First-principles data

With rMS-RPBEl, we obtain for infinite-layer CaCuO2 (-1.5% uniaxial deformation along [110]) a volume per atom of 12.1 Å³/atom.
With PBEsol, we obtain for Sr2MgCdAl8 [Immm] a volume per atom of 21.9 Å³/atom.
Calculations on SnTaNbO6 [Cm] (+1% equibiaxial strain in (001)) with Hartree-Fock (remark: doubtful: it relaxed to a cell whose proportions differ from the given one's by over 8%) yield a volume per atom of 17.0 Å³/atom.
Calculations on CoNiZnGa [I-4m2] with HSE06 yield a volume per atom of 11.6 Å³/atom.
With r2SCAN+SOC, we obtain for MoC [Cmcm] (at 8 GPa) a volume per atom of 10.7 Å³/atom.
Calculations on K3ZnF6 [P-1] (-1.5% biaxial strain in the (001) plane) with HSE06 yield a volume per atom of 16.6 Å³/atom.
Calculations on manganese diboride [Cmmm] with OFR2 (remark: not the ground state) yield a volume per atom of 7.5 Å³/atom. In the lab, MnB2 (P6/mmm) shows a volume of 7.93 Å³/atom (diffraction).
Calculations on Li2PbGeS4 [I-42m] (-2.4% uniaxial deformation along [001]) with PET-OMAD-S (machine-learned potential) yield a volume per atom of 20.1 Å³/atom.
With r2SCAN+rVV10, we obtain for Zr2SSe2Te [Pm] (+2.4% uniaxial deformation along [001]) a volume per atom of 27.3 Å³/atom.
Calculations on CaPtCuGe2 [I-4m2] with LAK yield a volume per atom of 18.8 Å³/atom.
With PET-MAD-S 1.6+D3(BJ) (machine-learned potential), we obtain for Sr2ScAgF8 [I4/mmm] a volume per atom of 14.2 Å³/atom.
With AM05, we obtain for Ta4Zr2C3 [P31m] a volume per atom of 14.4 Å³/atom.
Calculations on CaSe2 [I4/mcm] with HSE06 yield a volume per atom of 24.6 Å³/atom.
With MACE-MPA-0+D3(BJ) (machine-learned potential), we obtain for Ca2Bi2AlBO8 [Cm] a volume per atom of 13.7 Å³/atom.
With r2SCAN, we obtain for CuPt-ordered InAlP2 (pressure: 4 GPa) a volume per atom of 21.9 Å³/atom.
Calculations on La3Zn2Ga [P4/mmm] with PBEsol yield a volume per atom of 25.2 Å³/atom.